ZrTi3N4 in Pm-3m was studied in LDA, where its heat of formation equals -2.12 eV atom⁻¹. RhAl (rhodium aluminide) in P6_3/mmc was studied in PET-OMAD-S (machine-learned potential), where its heat of formation equals -0.76 eV atom⁻¹. In the lab, RhAl (Pm-3m) shows a formation enthalpy of -212.7 kJ/mol (powder, direct synthesis calorimetry). ScGaAlN3 in P3m1 was studied in r2SCAN+rVV10, where its heat of formation equals -1.32 eV atom⁻¹. Pt7Sb in Fm-3m was studied in PET-OMAD-S (machine-learned potential), where its heat of formation equals -0.10 eV atom⁻¹. B27-titanium monoboride was studied in r2SCAN, where its heat of formation equals -0.90 eV atom⁻¹. Experiment gives it a formation enthalpy of -167.2 kJ/mol (SHS calorimetry). AgBiS2 (silver bismuth sulfide) in R-3m was studied in PBEsol, where its heat of formation equals -0.26 eV atom⁻¹. As measured, AgBiS2 (phase not stated) has a formation enthalpy of -118.6 kJ/mol (298 K, EMF). TaW2Mo in F-43m was studied in PET-OMAD-S (machine-learned potential), where its heat of formation equals -0.09 eV atom⁻¹. Within PBEsol, NbCoCuAl in P4mm is found to have a heat of formation of -0.27 eV atom⁻¹.